{"compound": "rhombohedral In4GaAs3Sb2", "space_group": "R3m, no. 160", "system": "(11-20) biaxial strain, ε = +1.5%", "method": "PET-OMAD-S (machine-learned potential)", "volume [Å³ per atom]": 30.2}
{"compound": "orthorhombic V5Ga", "space_group": "Cmmm, no. 65", "method": "PET-MAD-S 1.6 (machine-learned potential)", "volume [Å³ per atom]": 13.5}
{"compound": "Ti3Pt", "space_group": "Pm-3n", "method": "SCAN+rVV10", "volume [Å³ per atom]": 15.5, "experimental value": "volume = 15.91 Å³/atom (diffraction)"}
{"compound": "CdTe", "method": "DFT-HSE06", "volume [Å³ per atom]": 35.3, "experimental value": "volume = 34.01 Å³/atom (diffraction)"}
{"compound": "monoclinic Ni4LiSb", "space_group": "C2/m, no. 12", "method": "DFT (LDA)", "volume [Å³ per atom]": 11.6}
{"compound": "trigonal Ca2YS3", "space_group": "P-3m1, no. 164", "method": "DFT-r2SCAN", "volume [Å³ per atom]": 22.2}
{"compound": "tetragonal Ba2Bi", "space_group": "I4/mmm, no. 139", "method": "DFT-HSE06", "volume [Å³ per atom]": 45.5}
{"compound": "cubic TiVZn4", "space_group": "F-43m, no. 216", "method": "DFT-PBEsol", "remark": "not the ground state", "volume [Å³ per atom]": 13.9}